Simulation summary

BiTeI (P3m1)
functional: PBE
enthalpy of formation: -0.38 eV per atom
measured: formation enthalpy = -82.58 kJ/mol (298 K, EMF data of Aliev and Babanly 2008)

NaMnTiI6 (P312)
functional: r2SCAN+U+rVV10
enthalpy of formation: -0.99 eV per atom

cubic GdCu4Au (#216)
functional: r²SCAN
maximum on-site magnetic moment: 7.06 Bohr magnetons
net magnetization: 0.95 T
magnitude of the spin polarisation P at the Fermi energy: 29 %
ferromagnetic stabilization energy relative to the lowest competing magnetic order: 0.0 meV per magnetic atom

AuTeCl7 (P-1)
functional: HSE06
calculated band gap: 2.78 eV

monoclinic ZrH2I2 (#12)
functional: optB86b-vdW
density ρ: 4.58 g/cc
energy relative to the most stable decomposition products: 54 meV/atom

Cs2Ag2F13 (C2)
functional: r²SCAN
enthalpy of formation: -1.40 eV per atom

tetragonal LaBiTe (#129)
functional: r2SCAN+rVV10
density ρ: 8.09 g/cc
energy relative to the most stable decomposition products: -93 meV/atom
atomization energy per atom: 4.53 eV per atom
density of states at the Fermi level: 0.14 per eV per atom

Cs2Nb3O5Cl7 (C2/c)
functional: r2SCAN+rVV10
volume: 23.4 A^3/atom

hexagonal PbO2 (#190)
functional: PBE
enthalpy of formation: -0.65 eV per atom
measured: PbO2 (β, tetragonal, P42/mnm): formation enthalpy = -276.6 kJ/mol, or -0.9556 eV/atom (298 K)

tetragonal TlBi2O4I (#123)
functional: r2SCAN+rVV10
magnetic moment per atom: 0.00 μB per atom

cubic Li2MnF4 (#227)
functional: PBE
density ρ: 3.06 g/cc
energy relative to the most stable decomposition products: 32 meV/atom
atomization energy per atom: 4.33 eV per atom

tetragonal MnNi2CuH (#123)
functional: r²SCAN
density ρ: 8.10 g/cc
atomization energy per atom: 3.84 eV per atom
density of states at the Fermi level: 0.193 per eV per atom

tetragonal Ti4MnGa3 (#140)
functional: r²SCAN
enthalpy of formation: -0.48 eV per atom

tetragonal BaMgIr2Si (#129)
functional: PBE
enthalpy of formation: -0.56 eV per atom

tetragonal Cs2ZnSn (#87)
functional: r²SCAN
enthalpy of formation: -0.20 eV per atom

Cs5GdTe4 (I-4)
functional: PBE
maximum on-site magnetic moment: 6.96 Bohr magnetons
net magnetization: 0.13 T
ferromagnetic stabilization energy relative to the lowest competing magnetic order: 0.0 meV per magnetic atom

orthorhombic ThMgAl (#74)
functional: r²SCAN
enthalpy of formation: -0.22 eV per atom

hexagonal Sr4Pt3Si5 (#187)
functional: r²SCAN
magnetic moment per atom: 0.00 μB per atom

hexagonal Li5(CN2)N (#187)
functional: r²SCAN
enthalpy of formation: -0.58 eV per atom

orthorhombic MoCrP (#62)
functional: r²SCAN
magnetic moment per atom: 0.00 μB per atom

tetragonal CsMnCl4 (#127)
functional: r2SCAN+U+rVV10
density ρ: 3.04 g/cc
energy relative to the most stable decomposition products: 88 meV/atom

orthorhombic SrMnIrO6 (#33)
functional: r²SCAN
density ρ: 6.73 g/cc
energy relative to the most stable decomposition products: 56 meV/atom
atomization energy per atom: 4.99 eV per atom

YFe2Si2 (I4/mmm)
functional: r²SCAN
density ρ: 5.47 g/cc
energy relative to the most stable decomposition products: -33 meV/atom
atomization energy per atom: 5.14 eV per atom
density of states at the Fermi level: 0.27 per eV per atom

orthorhombic BaI2 (Pnma)
functional: PBEsol's bands and phonons, by Fröhlich's formula
Fröhlich α (greater of the electron and hole values): 8.0

tetragonal TiNi2Si2 (#139), spin-restricted
functional: r²SCAN
volume: 12.7 A^3/atom

Ba2NiWO6 (Fm-3m)
functional: PBE
calculated minimum direct band gap: 1.60 eV
measured: band gap = 3.2 eV (powder, UV-visible diffuse reflectance)

tetragonal Sr5Cd3 (#140)
functional: r²SCAN
enthalpy of formation: -0.26 eV per atom

orthorhombic Zr2Ga3 (#43)
functional: r²SCAN
magnetic moment per atom: 0.00 μB per atom

orthorhombic CaHfO3
functional: r²SCAN
density ρ: 6.97 g/cc
energy relative to the most stable decomposition products: -38 meV/atom
atomization energy per atom: 7.05 eV per atom

LaFeN2 (I-42d)
functional: r2SCAN linear response, mean field
molecular-field Néel point from a linear-response calculation: 1512 K

LiAlSiO4 (I-4)
functional: r2SCAN+D4
density ρ: 2.63 g/cc
energy relative to the most stable decomposition products: 50 meV/atom
measured: LiAlSiO4 (α-eucryptite): density = 2.67 g/cm³

K2TiS3 (C2/c)
functional: PBE
enthalpy of formation: -1.39 eV per atom